First-principles data

## orthorhombic Ba2SrTi2SnO9 in No. 65
DFT (PBE) results
remark: doubtful
hole effective mass (harmonic mean over directions): 1.163 m_0

## monoclinic CdHgIn2Al2O8 in No. 6, (001) plane strained biaxially by -2.4%
SCAN results
remark: doubtful
hole effective mass (harmonic mean over directions): 2.495 m_0

## monoclinic RbCuH2O2 in No. 5
PBEsol+D3 results
remark: doubtful
hole effective mass (harmonic mean over directions): 7.133 m_0

## WS2 in P63/mmc, -1.5% uniaxial strain along [1-100]
GLLB-SC results
hole effective mass (harmonic mean over directions): 0.666 m_0
expt.: WS2 (single-layer 2H, P63/mmc): hole mass 0.45 m_e (monolayer, doped, 85 K, ARPES)

## orthorhombic InI in No. 63, uniaxial strain ∥ [010]: -0.8%
DFT (PBEsol) results
remark: doubtful
hole effective mass (harmonic mean over directions): 0.187 m_0

## Pb4SSe3 in Pmm2
DFT (PBE) results
remark: doubtful
hole effective mass (harmonic mean over directions): 0.122 m_0

## orthorhombic Ba3HfTi2O9 in No. 25, +1.6% (001) biaxial strain, out-of-plane dimension fixed
LAK results
remark: doubtful
hole effective mass (harmonic mean over directions): 1.348 m_0

## tetragonal Hf2ZrTiO8 in No. 111, +2.4% (001) biaxial strain, out-of-plane dimension fixed
r2SCAN meta-GGA results
remark: doubtful
hole effective mass (harmonic mean over directions): 2.578 m_0
ΔE vs. the undeformed cell: 20.15 meV/atom

## rhombohedral B5P3N2 in No. 160
GFN1-xTB (tight binding) results
hole effective mass (harmonic mean over directions): 0.318 m_0
VRH shear modulus G: 149.6 GPa
Young's modulus (Voigt–Reuss–Hill average): 367.5 GPa
single-crystal elastic constant C11: 403.2 GPa
single-crystal elastic constant C12: 134.5 GPa

## tetragonal Pb2TiSnO6 in No. 123
DFT (PBEsol) results
hole effective mass (harmonic mean over directions): 0.501 m_0

## hexagonal SiO2 in No. 180, +1.5% strain along the [1-100] axis, no transverse cell relaxation
r²SCAN+D3(BJ) results
remark: doubtful
hole effective mass (harmonic mean over directions): 2.461 m_0

## orthorhombic Nb2O5 in No. 65
DFT (PBE) results
hole effective mass (harmonic mean over directions): 2.134 m_0